Q: What does HSE06 give for HgKSb in P63/mmc?
A: The cell volume per atom is 35 Å^3/atom.

Task: estimate the r2SCAN+rVV10 result for BiKP2S6 in P21.
Answer: cell volume per atom 24 Å^3/atom
When it is measured, the volume is 24.25 Å³/atom (293 K, diffraction).